Calculated properties

## tetragonal CsInHf2O6 (P4/mmm), 3 GPa
DFT (PBE) results
volume: 14.0 Å³/atom

## cubic NaTaO3 (Pm-3m)
DFT (r2SCAN) results
volume: 12.3 Å³/atom
experiment: volume 12.15 Å³/atom (diffraction)

## rhombohedral GeSi3 (R3m)
DFT (PBE) results
volume: 21.2 Å³/atom

## orthorhombic GdMn2GeC (Cmcm)
PBE+U results
volume: 14.6 Å³/atom